First-principles data

With revTPSS, we obtain for Ba2FeTaO6 (P4/mmm) (remark: not the ground state) a total magnetic moment per atom of 0.43 Bohr magnetons per atom.
Calculations on CuMnO2 (C2/m, monoclinic) (+1.5% uniaxial strain along [010], other dimensions held) with PBE yield a computed Eg of 0.00 eV.
Calculations on Fe5ZnO8 (Cm) with PBE+U yield a mean atomic volume of 11.1 Å3/atom.
With PBEsol, we obtain for MnFe2Co2 (Imm2, orthorhombic) (-1% uniaxial strain along [100]) (remark: doubtful) an electronic DOS in a window of about ±0.2 eV centered on the Fermi energy of 1.600 states/eV per atom, a spin polarization near the Fermi level of 3.99 %, a maximum local spin moment of 1.547 μ_B, an E(ε) − E(0) of 1.080 meV atom⁻¹ and a uniaxial stress (tension positive) of -2.431 GPa.
Calculations on SnZnO2 (P4mm, tetragonal) with PBE+D3(BJ) (remark: doubtful) yield a direction-averaged hole mass mh (harmonic mean) of 1.174 m_0.
As measured, unstrained SiC (4H, P63mc) has an electronic permittivity of 6.56 (in the basal plane). Calculations on 4H-carborundum (+1.5% biaxial strain in the (0001) plane) with PBE yield a frequency of the lowest Γ-point optical mode (negative values denote imaginary frequencies) of 190.8 cm⁻¹ and an ε∞ (isotropic average) of 7.200.
With PBE+U, we obtain for Mn2TiVO6 (P-1) a unit-cell parameter a of 5.201 Å, a b lattice parameter of 5.355 Å and a lattice parameter c of 7.573 Å.
With LDA, we obtain for Sc3Si2N3O4 (I-4m2, tetragonal) a computed Eg of 1.40 eV.
Calculations on Ba2CeWS6 (P4/mmm) with PBE yield a computed Eg of 0.00 eV.
With r2SCAN+rVV10, we obtain for VAsBr (P3m1) a total magnetic moment per atom of 0.34 Bohr magnetons per atom.
Calculations on Bi2S3 (bismuth sulphide) (R-3m, rhombohedral) with r2SCAN yield an electronic DOS in a window of about ±0.2 eV centered on the Fermi energy of 0.178 states/eV per atom.
With GFN1-xTB (tight binding), we obtain for 2H-indium monoarsenide (+2% biaxial strain in the (0001) plane) a frequency of the lowest Γ-point optical mode (negative values denote imaginary frequencies) of 19.95 cm⁻¹.
With LDA, we obtain for NbTi3Si2Ge2 (Pmmm) (+2% uniaxial strain along [001]) an electronic DOS in a window of about ±0.2 eV centered on the Fermi energy of 0.634 states/eV per atom, an E(ε) − E(0) of 2.451 meV atom⁻¹ and a uniaxial stress (tension positive) of 2.457 GPa.
With r2SCAN, we obtain for Zr3TiO8 (Pmm2) a formation energy of -3.56 eV/atom.
With HSE06, we obtain for CsAg2Cl3 (Cmcm, orthorhombic) a computed direct gap Eg,dir of 3.757 eV.
Calculations on In6AlP5As2 (R3m, rhombohedral) (-1.5% biaxial strain in the (0001) plane) with PBEsol yield a computed direct gap Eg,dir of 0.319 eV.
With r2SCAN+rVV10, we obtain for PbHg4Se5 (Imm2, orthorhombic) a computed direct gap Eg,dir of 0.932 eV.
Calculations on K6TaNbSe8 (R3) with PET-MAD-S 1.6 (machine-learned potential) yield a frequency of the lowest Γ-point optical mode (negative values denote imaginary frequencies) of 21.66 cm⁻¹.
With PBEsol, we obtain for Ga4AlP4As (Imm2) (+1.6% biaxial strain in the (001) plane, other dimensions held) a me* of 0.27 m_0.
Calculations on ZrSn3S8 (P-3m1, trigonal) with LDA yield a me* of 0.51 m_0.
Calculations on LaLuAl2O6 (R32, rhombohedral) (+2% biaxial strain in the (0001) plane) with PBE+D3(BJ) yield a direction-averaged hole mass mh (harmonic mean) of 0.925 m_0.
With PBE, we obtain for NaLaSn2O6 (Amm2, orthorhombic) (remark: doubtful) a direction-averaged hole mass mh (harmonic mean) of 2.471 m_0.
With TPSS, we obtain for marcasite-type ruthenium diphosphide (Pnnm, orthorhombic) a me* of 0.69 m_0.
As measured, NbTe2 (C2/m) has a volume of 26.20 Å³/atom (diffraction). Calculations on monoclinic niobium(IV) telluride (C2/m, monoclinic) with optB88-vdW yield a mean atomic volume of 28.1 Å3/atom.